Computed values

[DFT-PBEsol] ZnCd3SSe3 [Cm, monoclinic], +3% biaxial strain in the (001) plane, other dimensions held: calculated band gap = 0.5 eV
[DFT-PBEsol] TiSiC2 [P3m1, trigonal], at 9 GPa: calculated band gap = 1.1 eV
[revPBE+U] MoMgPb2O6 [Fm-3m, cubic]: calculated band gap = 2.0 eV
[HSE06@PBE] Sn2LaKO6 [P4/mmm, tetragonal], +3% biaxial strain in the (001) plane, other dimensions held: calculated band gap = 2.4 eV
[HSE06@PBE] Ga2AlN3 [P3m1]: calculated band gap = 3.8 eV [measured: Ga2AlN3 (alloy, P63mc): band gap = 4.09 eV (film, photoluminescence peak)]
[hybrid DFT (HSE06)] hexagonal CdS: calculated band gap = 2.3 eV [measured: band gap = 2.53 eV (wurtzite, 300 K)]
[LDA (VWN)] PbCu2NP [P4/mmm, tetragonal]: calculated band gap = 0.0 eV
[HSE06@PBE] AlAsO4 [I-4, tetragonal], -1% uniaxial strain along [001]: calculated band gap = 6.4 eV
[DFT-PBEsol] cotunnite-type BaH2, +2.4% uniaxial strain along [100], other dimensions held: calculated band gap = 2.6 eV
[DFT-PBEsol] Ga4Al2N3As3 [P3m1]: calculated band gap = 0.0 eV
[PBE+D3(BJ)] β-Sn: calculated band gap = 0.0 eV [measured: band gap = 0 eV (a metal, no gap)]
[DFT-PBE] sinoite (Si2N2O), +0.5% uniaxial strain along [001]: calculated band gap = 4.9 eV
[PBE0] Al3SbAs2 [P3m1]: calculated band gap = 2.0 eV
[PBE0] AgBr [F-43m, cubic]: calculated band gap = 2.7 eV [measured: AgBr (Fm-3m): band gap = 2.5 eV (powder, UV-vis diffuse reflectance)]
[r2SCAN+rVV10] α-PbO [P4/nmm, tetragonal], +2.25% biaxial strain in the (001) plane: calculated band gap = 1.6 eV [measured: unstrained PbO (α, P4/nmm): band gap = 1.96 eV (direct)]
[HSE06@PBE] Zn2GeSiN4 [Pc, monoclinic], -0.5% biaxial strain in the (100) plane: calculated band gap = 3.9 eV
[revPBE] Li5Cl4Br [Immm, orthorhombic], at 2.5 GPa: calculated band gap = 6.2 eV
[HSE06@PBE] Hf2N2S [P63/mmc, hexagonal], -3% biaxial strain in the (0001) plane: calculated band gap = 1.9 eV
[optB88-vdW] MnSb2Se4 [C2/m, monoclinic], no spin: calculated band gap = 0.0 eV [measured: MnSb2Se4 (C2/m): band gap = 0.31 eV (powder, infrared diffuse reflectance)]
[DFT-PBE] Sn2FeCuO6 [R3, rhombohedral]: calculated band gap = 0.0 eV
[DFT (LDA)] Re2Se3Te [P3m1, trigonal], on the lattice of W2Se3Te: calculated band gap = 0.0 eV
[PBE+rVV10L] HfSi5C6 [P3m1, trigonal]: calculated band gap = 1.0 eV
[vdW-DF2] MoVN2 [P63/mmc, hexagonal]: calculated band gap = 0.0 eV
[HSE06@PBE] Si: calculated band gap = 1.2 eV [measured: band gap = 1.12 eV (diamond cubic, 300 K, absorptance spectroscopy with Tauc analysis)]